DFT results

Q: What does r2SCAN+D3(BJ) give for the tungsten selenide WSe2 (P-6m2) (at 8 GPa)?
A: The hole mass (harmonic mean over directions) is 1.006 m_e.
In experiments on WSe2 (single layer, P63/mmc), the hole mass is 0.54 m_e (monolayer, film, ARPES).

Task: estimate the optB86b-vdW result for Ba2OTe (P4/nmm).
Answer: hole mass (harmonic mean over directions) 0.705 m_e and median energy of the optical transitions 5.223 eV

Q: What does TASK give for MgZn5STe3Se2 (Pm)?
A: The hole mass (harmonic mean over directions) is 0.359 m_e.

Task: estimate the r2SCAN meta-GGA result for SnCs2Cl2At2 (I4/mmm).
Answer: hole mass (harmonic mean over directions) 0.332 m_e, shear modulus (Hill average) 6.02 GPa, Young's modulus (Hill average) 15.89 GPa, elastic constant C11 35.26 GPa and elastic constant C12 10.35 GPa

Task: estimate the DFT (PBEsol) result for the calcium titanium nitride Ca4TiN4 (P-1).
Answer: hole mass (harmonic mean over directions) 1.515 m_e

Task: estimate the DFT-LDA result for C4F6 (R-3m) (at 3 GPa) (remark: doubtful).
Answer: hole mass (harmonic mean over directions) 6.722 m_e

Q: What does DFT (PBEsol) give for the scandium gallium aluminum phosphide Sc3Ga2Al3P8 (Cmm2) (+1.6% biaxial strain in the (001) plane)?
A: The hole mass (harmonic mean over directions) is 1.636 m_e, the energy relative to the unstrained cell is 2.701 meV/atom and the mean in-plane stress, positive in tension is 1.240 GPa.

Q: What does DFT (PBEsol) give for Ga4Al3P6As (R3m) (-0.5% biaxial strain in the (10-10) plane)?
A: The hole mass (harmonic mean over directions) is 0.327 m_e, the energy relative to the unstrained cell is 0.610 meV/atom and the mean in-plane stress, positive in tension is -0.865 GPa.

Q: What does r2SCAN meta-GGA give for TlK2PO4 (Imm2) (-0.75% biaxial strain in the (001) plane) (remark: doubtful)?
A: The hole mass (harmonic mean over directions) is 1.309 m_e.

Task: estimate the DFT (PBEsol) result for Sr4Ti3O10 (I4/mmm) (at 3 GPa).
Answer: hole mass (harmonic mean over directions) 1.394 m_e

Task: estimate the r2SCAN meta-GGA result for NaSbV4O12 (P-1) (+2% biaxial strain in the (001) plane) (remark: doubtful).
Answer: hole mass (harmonic mean over directions) 5.135 m_e

Q: What does rVV10 give for C9H5N (P-1) (+3% biaxial strain in the (010) plane, other dimensions held)?
A: The hole mass (harmonic mean over directions) is 3.161 m_e, the energy relative to the unstrained cell is 3.037 meV/atom and the mean in-plane stress, positive in tension is 1.223 GPa.

Q: What does rev-vdW-DF2 give for HgCN2 (P2_1/c) (at 8 GPa)?
A: The hole mass (harmonic mean over directions) is 1.349 m_e.

Q: What does r2SCAN meta-GGA give for the magnesium mercury beryllium telluride MgHg2Be2Te5 (Imm2)?
A: The hole mass (harmonic mean over directions) is 0.264 m_e.

Task: estimate the DFT (PBEsol) result for AuK3Cs2O2Te (P-4m2) (remark: doubtful).
Answer: hole mass (harmonic mean over directions) 1.634 m_e

Task: estimate the r2SCAN meta-GGA result for the mercury beryllium sulfide Hg3Be2S5 (R3m) (-1% uniaxial strain along [0001]).
Answer: hole mass (harmonic mean over directions) 0.289 m_e, energy relative to the unstrained cell 0.807 meV/atom and uniaxial stress, positive in tension -1.207 GPa